According to PBE, delafossite EuCuO2 has an enthalpy of formation of -2.03 eV atom⁻¹.
According to LDA, Ba2YNbO6 (Fm-3m) has an atomic volume of 14.5 A^3/atom. As measured, it has a volume of 14.99 Å³/atom (diffraction).